Q: What does DFT-LDA give for MgLiKS2 in I-4m2 (remark: doubtful: it includes the strain energy of another functional's geometry)?
A: The formation energy is -1.46 eV per atom.

Task: estimate the r²SCAN0 result for wurtzite-stannite Cu2MgSiS4 (+1% biaxial strain in the (001) plane).
Answer: computed band gap 4.02 eV
Experimentally, unstrained Cu2MgSiS4 (Pmn21) has a band gap of 3.2 eV (powder, UV/Vis/NIR diffuse reflectance).

Task: estimate the PBE0 result for CdK2Cl2Br2 in I4/mmm.
Answer: elastic constant C33 33.19 GPa, elastic constant C44 5.76 GPa, Poisson's ratio (Hill average) 0.315, longitudinal speed of sound in a polycrystal 3.143 km/s, transverse speed of sound in a polycrystal 1.633 km/s and elastic Debye temperature 170.8 K

Q: What does DFT-LDA give for wurtzite AlN in P63mc (-2.4% biaxial strain in the (11-20) plane, other dimensions held)?
A: The energy relative to the unstrained cell is 18.73 meV/atom and the mean in-plane stress, positive in tension is -12.82 GPa.

Task: estimate the TM result for In5ScN6 in P3m1.
Answer: computed smallest direct gap 0.261 eV

Q: What does rSCAN give for cubic FeBaO3 in Pm-3m?
A: The magnetic moment is 0.80 μB per atom.
Experimentally, it has a saturation moment per atom of 0.7 μB (cubic perovskite, powder, in a saturating field, magnetisation).

Task: estimate the HSE result for ordered In2S0.5Se0.5 in C2/m.
Answer: density of states within about 0.2 eV of the Fermi level 0.260 states/eV per atom

Task: estimate the GAM result for SrCu2Se2 in P-3m1 (remark: doubtful).
Answer: mean electronic relative permittivity 8.572 and long-wavelength refractive index (mean over directions) 2.928

Q: What does BLYP give for SrAgPdGe2 in I-4m2?
A: The volume is 22.7 Å³ per atom.

Q: What does r²SCAN give for IrRu2 in I4/mmm?
A: The resistivity from phonons at 300 K (in the basal plane) is 8.500 μΩ cm, the resistivity from phonons at 300 K (along c) is 9.739 μΩ cm, the electron-phonon coupling constant λ is 0.634 and the electrons' mean free path at 300 K is 5.720 nm.

Q: What does r²SCAN give for MgSe in P42/mnm (+3.38% shear strain between [001] and [110]) (remark: without LO-TO splitting)?
A: The highest zone-center phonon is 316 cm⁻¹.

Task: estimate the r²SCAN+rVV10 result for Co2N in Pnnm (+0.8% biaxial strain in the (001) plane).
Answer: computed band gap 0.00 eV

Task: estimate the HSE result for Y2CrN in R-3m (+3% biaxial strain in the (0001) plane, other dimensions held) (remark: without LO-TO splitting).
Answer: highest zone-center phonon 325 cm⁻¹

Q: What does rev-vdW-DF2 give for 2H-SnS2 in P-3m1 (remark: doubtful: two programs disagree under rev-vdW-DF2)?
A: The lattice thermal conductivity along the c axis at 300 K is 2.291 W/(m K).
As measured, SnS2 (P-3m1) has a thermal conductivity of 3.45 W/(m K) (nanostructure, 16 nm, in the basal plane, 295 K, microfabricated thermoelectric measurement platform).

Q: What does r²SCAN-L give for Cu2PbO3 in Cmmm (on the lattice of BaCu2O3)?
A: The density of states within about 0.2 eV of the Fermi level is 0.345 states/eV per atom.

Task: estimate the HLE17 result for Zn3Ca2Se4Te in R3m.
Answer: hole mass (harmonic mean over directions) 1.021 m_e

Task: estimate the vdW-DF-cx result for GaZr4Si in I422 (remark: doubtful: it includes the strain energy of another functional's geometry).
Answer: formation energy -0.66 eV per atom

Q: What does r²SCAN give for Sn2CGe in Fmm2?
A: The computed band gap is 0.00 eV.

Task: estimate the PBEsol+U result for CdMnTe2 in P-4m2.
Answer: magnetic moment 1.25 μB per atom

Task: estimate the r²SCAN result for marcasite iron disulfide (at 4 GPa).
Answer: volume 13.2 Å³ per atom
In experiments on FeS2 (Pnnm) at ambient pressure, the volume is 13.61 Å³/atom (diffraction).

Q: What does MACE-MPA-0 (machine-learned potential) give for ZnAg2GeTe4 in I-4 (+3.6% shear strain between [100] and [001])?
A: The energy relative to the unstrained cell is 2.287 meV/atom and the shear stress is 0.639 GPa.

Q: What does BLYP give for Fe2Co3Ni in P4mm?
A: The computed band gap is 0.00 eV.

Q: What does r²SCAN give for indium(I) sulfide (In2S) in Cmcm (-1.5% biaxial strain in the (001) plane)?
A: The density of states within about 0.2 eV of the Fermi level is 0.192 states/eV per atom and the mean in-plane stress, positive in tension is -2.141 GPa.

Q: What does r²SCAN give for In3Ga2As4Bi in R3m?
A: The density of states within about 0.2 eV of the Fermi level is 0.083 states/eV per atom.

Q: What does GGA-PBEsol give for SnAg2BeTe4 in I-42m (+1.5% shear strain between [100] and [001]) (remark: without LO-TO splitting)?
A: The highest zone-center phonon is 462 cm⁻¹.

Q: What does MACE-MPA-0 (machine-learned potential) give for CdIn2SiO6 in R3 (remark: without LO-TO splitting)?
A: The highest zone-center phonon is 668 cm⁻¹.

Task: estimate the HSE result for PtRuSc2 in P4/mmm (remark: without LO-TO splitting).
Answer: highest zone-center phonon 351 cm⁻¹

Task: estimate the HSE result for LiYSe2 in I41/amd.
Answer: computed band gap 2.39 eV

Task: estimate the r²SCAN+D3(BJ) result for Nb3S2 in I4/mmm (remark: without LO-TO splitting).
Answer: highest zone-center phonon 335 cm⁻¹

Q: What does HSE06+D3(BJ) give for nickel diselenide (NiSe2) in P-3m1 (-2.4% biaxial strain in the (0001) plane) (remark: without LO-TO splitting)?
A: The highest zone-center phonon is 315 cm⁻¹.

Q: What does r²SCAN-L give for SrLiO2 in P4/mmm?
A: The density of states within about 0.2 eV of the Fermi level is 0.881 states/eV per atom and the mean Fermi velocity is 2.279 10⁵ m/s.

Task: estimate the OFR2 result for Pd2NiGa in P4/mmm.
Answer: density of states within about 0.2 eV of the Fermi level 0.743 states/eV per atom, mean Fermi velocity 3.018 10⁵ m/s, spin polarisation near the Fermi level -50.09 % and largest spin moment on one atom 0.525 μB